Computed values

According to revPBE, HgIn2Se4 (I-4) has a calculated least direct gap of 0.74 eV. As measured, it has a band gap of 1.45 eV.

At the G0W0@HSE06 level, GdFeO3-type barium zirconium trisulfide (after r2SCAN+rVV10 structural relaxation) shows a calculated least direct gap of 2.24 eV. Measurements on it find a band gap of 1.73 eV (perovskite, direct, UV-Vis and photoluminescence).

According to HSE06 with spin-orbit coupling, antifluorite disodium telluride (after r2SCAN+rVV10 structural relaxation) has a calculated least direct gap of 2.67 eV.

According to B3LYP, BaZnOS (Cmcm) has a calculated least direct gap of 3.80 eV.

According to revPBE+D3, columbite magnesium metaniobate has a calculated least direct gap of 3.70 eV. Experimentally, it has an optical gap of 4.2 eV (single crystal, 15 K, optical absorption edge).

According to r2SCAN0, cubic BaF2 (Fm-3m) has a calculated least direct gap of 10.02 eV. Experiment gives BaF2 (Fm-3m) a smallest direct gap of 11.0 eV (far-UV reflectance).

According to G0W0@r2SCAN, plus r2SCAN's shift by spin-orbit coupling, Ag2O2Pd (Immm) (r²SCAN-relaxed geometry) has a calculated least direct gap of 1.71 eV.

At the hybrid DFT (HSE06) level, alpha-As2BaZn2 (Pnma) (r²SCAN-relaxed geometry) shows a calculated least direct gap of 0.78 eV.